First-principles data

* TaMoSe4 (P-6m2), +3% biaxial strain in the (0001) plane: PBE+D3(BJ) volume per atom 21.1 A^3/atom
* CuNiHf2 (Amm2), (001)-plane biaxial strain: +0.5%: SevenNet-0 (machine-learned potential) volume per atom 16.8 A^3/atom
* TiMoRu2 (P4/mmm): DFT (PBE) volume per atom 14.7 A^3/atom
* MnPdSb (I-4m2): DFT (PBE) (remark: not the ground state) volume per atom 20.2 A^3/atom; vs measured: MnPdSb (F-43m): volume = 20.16 Å³/atom (diffraction)
* Ga2CuAgSe4 (I-4), (001)-plane biaxial strain: -2%: DFT (PBEsol) volume per atom 22.7 A^3/atom
* Re2Nb2Se7Te (Pm), (001)-plane biaxial strain: -3%: PBE+D3(BJ) volume per atom 19.8 A^3/atom
* SnGe3SSe3 (Pmm2), P = 4 GPa: DFT (PBEsol) volume per atom 21.0 A^3/atom
* Mg2CrMoO8 (I-4m2): DFT (r2SCAN) (remark: doubtful) volume per atom 11.8 A^3/atom
* B2 TiAu (Pm-3m): DFT (PBEsol) volume per atom 16.8 A^3/atom; vs measured: volume = 17.23 Å³/atom (diffraction)
* NiCo7Ta4 (C2/m): DFT (PBEsol) volume per atom 12.2 A^3/atom
* β-tin Ge: GFN1-xTB (tight binding) volume per atom 19.2 A^3/atom; vs measured: Ge (Fd-3m): volume = 22.63 Å³/atom (diffraction)
* BiMn2Br (P3m1): PET-OMat-S (machine-learned potential) (remark: doubtful: it relaxed to a cell whose proportions differ from the given one's by over 8%) volume per atom 24.8 A^3/atom
* HfTiB2 (Pmc21), -1% uniaxial strain along [100]: DFT (PBEsol) volume per atom 11.5 A^3/atom
* Al6CoRh5 (Cmmm): DFT (r2SCAN) volume per atom 12.9 A^3/atom
* MoZrGeSi3 (Amm2): WC volume per atom 15.2 A^3/atom
* In2Te3 (Cc): DFT (LDA) volume per atom 33.6 A^3/atom; vs measured: In2Te3 (F-43m): volume = 35.18 Å³/atom (diffraction)
* TaScO4 (P-4m2), P = 4.5 GPa: DFT (PBEsol) volume per atom 10.2 A^3/atom
* AlNbTiC (P-3m1): PET-OMat-S (machine-learned potential) volume per atom 14.4 A^3/atom
* Fe2Mn (C2/m): MEAM (force field) volume per atom 12.0 A^3/atom
* In6GeS (P-6m2), P = 0.5 GPa: DFT (LDA) volume per atom 28.4 A^3/atom
* CdPb3Se4 (C2/m), (100)-plane biaxial strain: +3%: GFN1-xTB (tight binding) volume per atom 26.1 A^3/atom
* LaCsSi4 (Pmmm): DFT (PBE) volume per atom 28.8 A^3/atom
* SnSSe (I2_12_12_1): PBE+D3(BJ) volume per atom 28.3 A^3/atom
* Hg2AsBr (R3m): PW91 volume per atom 31.1 A^3/atom
* GaIn2Sb3 (P-3m1): DFT (r2SCAN) volume per atom 26.6 A^3/atom
* Ge2SeSO6 (Pm): DFT (PBEsol) volume per atom 15.6 A^3/atom
* BiCuK2Br6 (Fm-3m): RPBE volume per atom 34.9 A^3/atom
* CuAu-ordered Ga2AsSb (P-4m2): PBE+D3(BJ) volume per atom 25.9 A^3/atom
* fcc Ni: DFT (PBEsol) volume per atom 10.4 A^3/atom; vs measured: volume = 10.94 Å³/atom (293 K, diffraction)
* fluorite-type CuAl2 (Fm-3m): DFT (PBEsol) volume per atom 15.7 A^3/atom; vs measured: CuAl2 (I4/mcm): volume = 14.96 Å³/atom (diffraction)
* MoW3S6Se2 (Imm2): rev-vdW-DF2 volume per atom 18.9 A^3/atom
* SnMn3 (P6_3/mmc), non-spin-polarized: DFT (PBEsol) volume per atom 12.9 A^3/atom